Calculated properties

Compound & Space group & Case & Functional & Remark & Formation energy per atom [eV atom⁻¹] & experiment \\
\hline
TmAu2 & I4/mmm & on the r2SCAN structure & RPA & - & -0.90 & - \\
Hg$_3$AsS$_4$Cl & P6$_3$mc, No. 186 & - & HSE06 & - & -0.32 & - \\
bismuthinite (Bi2S3) & Pnma & - & revPBE & it relaxed far from the starting structure & -0.32 & formation enthalpy = -143.1 kJ/mol (orthorhombic, 298 K) \\
GdAs & Fm-3m & - & r2SCAN+rVV10 & - & -1.76 & formation enthalpy = -74.4 kcal/mol, or -1.61 eV/atom (NaCl structure) \\
Li2ZrF6 & P-31m & - & LAK & - & -3.79 & - \\
Ni3Si & Pm-3m & - & MS2 & - & -0.39 & formation enthalpy = -0.386 eV/atom (298 K) \\
geikielite (TiMgO$_3$) & R-3, No. 148 & - & PBE0 & - & -3.11 & formation enthalpy = -1576.2 kJ/mol \\
HfCs$_2$F$_6$ & P-3m1, No. 164 & - & revPBE & - & -3.35 & - \\
rocksalt AgBr & - & - & LDA & - & -0.24 & formation enthalpy = -23.78 kcal/mol (298.15 K) \\
NbAu2 & P6/mmm & - & revPBE & - & -0.14 & - \\
ScF$_3$ & Pm-3m, No. 221 & - & LAK & - & -4.34 & formation enthalpy = -1658 kJ/mol (298 K) \\
rocksalt MgS & - & - & r2SCAN+D4 & - & -1.72 & formation enthalpy = -346 kJ/mol (298.15 K) \\
AgTlTe$_2$ & I-4m2, No. 119 & - & PBEsol & - & -0.01 & formation enthalpy = -62.1 kJ/mol (298 K, EMF) \\
rocksalt BaS & - & - & BEEF-vdW, with its ensemble's spread & - & -2.23 & formation enthalpy = -460 kJ/mol (298 K) \\
Ti$_5$Ge$_3$ & P6$_3$/mcm, No. 193 & - & PBE & - & -0.70 & formation enthalpy = -558 kJ/mol (give or take 0.052, by the third law with an estimated entropy, at 298 K, by Knudsen effusion mass spectrometry) \\
SrMgF4 & P21 & - & r2SCAN0 & - & -4.11 & - \\